Simulation summary

r2SCAN gives Cu2ZnSiTe2S2 (Fmm2) a cell volume per atom of 22.0 Å³ per atom.

r2SCAN predicts that RuNiYSi2 (I-4m2) has a bulk elastic modulus of 156 GPa.

r2SCAN predicts that a (112) slab of GaScLa2O6 (P21/c) has a surface formation energy of 1.20 J/m^2.

evGW0 predicts that TlNbOBr4 (C2) has a calculated electronic band gap of 2.80 eV.

PBEsol predicts that Sc3BiTe2 (Cmcm) has a formation enthalpy of -1.08 eV atom⁻¹.

RPBE predicts that In4GeBi4 (I4/m) has an energy of adsorption of CO (GGA-RPBE) of -0.01 eV.

HSE06 predicts that BaHCl (P4/nmm) has a calculated electronic band gap of 4.52 eV.

r2SCAN+U gives a neutral Cr-site vacancy (V_Cr) in CrGeO4 (I41md) (Cr-rich conditions) an E_f of 10.67 eV.

r2SCAN gives a (010) slab of CuLa3O (Cmcm) a vacuum work function of 2.81 eV.

r2SCAN predicts that WHf5Ba24O36 (P-3) (remark: the magnetic order is undecided) has a largest local moment of 0.77 μB, a net magnetization of 0.02 T and an energy advantage of parallel spin alignment over the best alternative arrangement of 0.0 meV per magnetic atom.

r2SCAN predicts that a (001) slab of Nb5C2 (C2/c) (remark: on (001), O next to Nb, H to C) has an adsorption energy ΔE_ads of H2O dissociated into neighboring fragments, calculated with r2SCAN of -1.99 eV.

r2SCAN+U gives 1T-NiLi2O2 a cell volume per atom of 8.3 Å³ per atom. As measured, NiLi2O2 (Immm) has a volume of 9.39 Å³/atom (diffraction).

r2SCAN+rVV10 predicts that a (20-1) slab of Ga2AuCuTe2Se2 (C2) has a surface formation energy of 0.35 J/m^2.

r2SCAN+rVV10 predicts that TiZn4 (R-3m) has a formation enthalpy of -0.07 eV atom⁻¹.

HSE06 predicts that SnAgLa3S7 (P63) has a calculated minimum direct band gap of 3.08 eV and a calculated band gap including spin-orbit coupling of 2.94 eV.

r2SCAN gives Ni2Co7 (P-31m) a modulus of elasticity in shear of 99 GPa and a Young's modulus E of 258 GPa.